Compound; Symmetry; System; Method; Remark; Mean atomic volume [Å3/atom]; measured
Fe; I4/mmm; -; MACE-MPA-0 (machine-learned potential); doubtful; 10.3; Fe (Im-3m): volume 11.70 Å³/atom (8 K, diffraction)
HCl; I4mm; P = 2 GPa; LDA; -; 14.2; HCl (Cmc21) at ambient pressure: volume 19.77 Å³/atom (diffraction)
w-BN; -; uniaxial strain ε = -1% along [0001]; PBEsol; -; 5.8; unstrained BN (F-43m): volume 5.91 Å³/atom (diffraction)
Nb2CaSrO6; I-42m; -; PBEsol; -; 12.6; -
AuSbW2O8; P2; -; PBEsol; -; 13.3; -
RuFe; P4/nmm; -; MACE-MPA-0 (machine-learned potential); -; 12.8; -
Zn3HgS4; P3m1; (0001) in-plane biaxial strain of +1.5%; PBE; -; 22.2; -
Ge3Si5; Pmm2; (001) in-plane biaxial strain of +1%; GFN1-xTB (tight binding); -; 23.0; -
VN; Fm-3m; -; r2SCAN+rVV10; -; 8.6; volume 8.77 Å³/atom (diffraction)
SnAuNi2; P4/mmm; (001) in-plane biaxial strain of +1.2%; r²SCAN; -; 14.5; -
VTaTi2ZrN5; Imm2; uniaxial strain ε = -1.5% along [001]; SevenNet-0 (machine-learned potential); -; 10.3; -
TiO2(B); -; (001) in-plane biaxial strain of -1.6%; GFN1-xTB (tight binding); -; 10.3; unstrained TiO2 (P42/mnm): volume 10.39 Å³/atom (300 K, diffraction)
GaSc3YN5; Cm; -; PET-OMAD-S (machine-learned potential); -; 11.5; -
Al2FeCrGe2; P-4m2; (100) in-plane biaxial strain of +3%; PBEsol; -; 15.0; -
Fe2Cr; Fmmm; -; SevenNet-l3i5 (machine-learned potential); doubtful: it relaxed to a cell whose proportions differ from the given one's by over 8%; 11.2; -
cubic double perovskite NbYBa2O6; -; (001) in-plane biaxial strain of +1.5%; PBE; -; 15.7; unstrained NbYBa2O6 (Fm-3m): volume 14.99 Å³/atom (diffraction)